Computed values

With PBEsol, we obtain for LiLa2CuO2Te2 in No. 115 a harmonic average of the effective mass of holes over crystal directions of 0.443 m₀, a Voigt–Reuss–Hill shear modulus of 38.06 GPa, a VRH-averaged elastic modulus E of 96.09 GPa, an elastic stiffness coefficient c11 of 141.2 GPa and an elastic stiffness coefficient c12 of 41.05 GPa.
Calculations on HfZrS3Se in No. 6 with TASK yield a harmonic average of the effective mass of holes over crystal directions of 0.391 m₀.
With HLE17, we obtain for RbSnP in No. 160 a harmonic average of the effective mass of holes over crystal directions of 0.579 m₀.
With PBEsol, we obtain for FrCsIn2S4 in No. 5 a harmonic average of the effective mass of holes over crystal directions of 1.359 m₀, a largest normal-mode wavenumber at the simulation cell's Brillouin-zone center of 336.7 cm⁻¹ and a FrInS2–CsInS2 mixing energy (C2/c endmembers as reference) of 0.842 meV/atom.
With HSE03, we obtain for Fr2AgGaF6 in Fm-3m (remark: doubtful) a harmonic average of the effective mass of holes over crystal directions of 2.158 m₀.
Calculations on cubic perovskite CsHgF3 in No. 221 (-3.6% biaxial (111) strain at constant perpendicular cell length) with PBEsol+D3(BJ) (remark: doubtful) yield a harmonic average of the effective mass of holes over crystal directions of 0.724 m₀.
Calculations on half-Heusler TiCoSb in F-43m with AM05 (remark: doubtful) yield a harmonic average of the effective mass of holes over crystal directions of 0.764 m₀. Experiment gives it a hole mass of 0.59 m_e (half-Heusler C1b, single crystal, light holes, ARPES).
Calculations on NaKTe in No. 216 with PBEsol (remark: doubtful) yield a harmonic average of the effective mass of holes over crystal directions of 3.192 m₀.
Calculations on BaTiTa2O8 in No. 164 with MS0 (remark: doubtful) yield a harmonic average of the effective mass of holes over crystal directions of 2.557 m₀.
With r2SCAN+D3(BJ)-ATM, we obtain for Rh4As4SO3 in No. 8 a harmonic average of the effective mass of holes over crystal directions of 0.675 m₀.
With TASK, we obtain for BaSrCaAs2 in No. 36 a harmonic average of the effective mass of holes over crystal directions of 0.744 m₀.
With LDA, we obtain for Y2Se2Te in No. 164 a harmonic average of the effective mass of holes over crystal directions of 0.264 m₀.
With r2SCAN, we obtain for CsCaAs in No. 129 (remark: doubtful) a harmonic average of the effective mass of holes over crystal directions of 1.284 m₀.
Calculations on BeZnS2 in No. 115 with OFR2 yield a harmonic average of the effective mass of holes over crystal directions of 0.459 m₀.
Calculations on Cs4OBrI in No. 107 with optB88-vdW (remark: doubtful) yield a harmonic average of the effective mass of holes over crystal directions of 1.020 m₀.
With PBEsol+D3(BJ), we obtain for NaInTe2 in No. 115 (remark: doubtful) a harmonic average of the effective mass of holes over crystal directions of 0.880 m₀.
With r2SCAN, we obtain for CsKIn2Cl6 in No. 146 a harmonic average of the effective mass of holes over crystal directions of 1.159 m₀ and a largest normal-mode wavenumber at the simulation cell's Brillouin-zone center of 261.1 cm⁻¹.
Calculations on Mg4SnSiO8 in No. 216 with LDA (remark: doubtful) yield a harmonic average of the effective mass of holes over crystal directions of 3.326 m₀.
Calculations on Sr2ThLi2Se5 in No. 12 with r2SCAN+SOC yield a harmonic average of the effective mass of holes over crystal directions of 0.603 m₀.
With MS-B86bl, we obtain for CaSnSe2 in No. 166 a harmonic average of the effective mass of holes over crystal directions of 0.305 m₀.
Calculations on Sn3SSe5 in P3m1 with TM yield a harmonic average of the effective mass of holes over crystal directions of 0.531 m₀.
Calculations on Cd4SbAs3Br4 in No. 8 with r2SCAN+D3(BJ) (remark: doubtful: it relaxed to a cell whose proportions differ from the given one's by over 8%) yield a harmonic average of the effective mass of holes over crystal directions of 0.936 m₀, a Voigt–Reuss–Hill shear modulus of 11.31 GPa, a VRH-averaged elastic modulus E of 26.98 GPa, a largest normal-mode wavenumber at the simulation cell's Brillouin-zone center of 264.8 cm⁻¹, a ν (Hill average) of 0.193 and a v_L (polycrystal) of 2.414 km s⁻¹.
Calculations on SrCaBiSbO6 in No. 146 with vdW-DF3-opt2 (remark: doubtful) yield a harmonic average of the effective mass of holes over crystal directions of 1.773 m₀.
Calculations on CsRbHgTe in F-43m with WC yield a harmonic average of the effective mass of holes over crystal directions of 0.846 m₀, a Voigt–Reuss–Hill shear modulus of 7.43 GPa, a VRH-averaged elastic modulus E of 19.02 GPa, an elastic stiffness coefficient c11 of 20.01 GPa and an elastic stiffness coefficient c12 of 11.59 GPa.